Computed values

Task: estimate the DFT-HSE06 result for Tl2Nb6VCl18 [R-3].
Answer: computed energy band gap 1.29 eV

Q: What does DFT-HSE06 give for calcium silicon nitride [P21/c]?
A: The computed energy band gap is 5.07 eV.
Experiment gives CaSiN2 (Pbca) an optical gap of 4.5 eV (at an unstated temperature, by diffuse reflectance).

Task: estimate the DFT-HSE06 result for LiScTiO4 [Imma].
Answer: computed energy band gap 4.17 eV

Q: What does DFT-HSE06 give for the titanium cobalt arsenide TiCoAs [Pnma]?
A: The computed energy band gap is 0.00 eV.

Q: What does DFT-HSE06 give for the cesium silver zirconium selenide Cs2Ag2ZrSe4 [C222]?
A: The computed energy band gap is 2.73 eV.

Task: estimate the DFT-HSE06 result for LiBH2 [Cm].
Answer: computed energy band gap 3.43 eV

Task: estimate the r2SCAN+rVV10 result for hexagonal potassium bismuthide [P63cm].
Answer: computed energy band gap 0.43 eV

Q: What does DFT-r2SCAN give for the vanadium carbide V7C3 [Pnma]?
A: The computed energy band gap is 0.00 eV.

Q: What does DFT-HSE06 give for the cesium palladium hydride CsPdH [Cmcm]?
A: The computed energy band gap is 2.19 eV.

Task: estimate the DFT-HSE06 result for Ba2CoSbO6 [I4/mmm].
Answer: computed energy band gap 2.77 eV

Q: What does DFT-HSE06 give for Rb2GeSe3 [C2/m]?
A: The computed energy band gap is 2.45 eV.

Task: estimate the DFT-r2SCAN result for ordered NiSn0.5Ge0.5 [P-6m2].
Answer: computed energy band gap 0.00 eV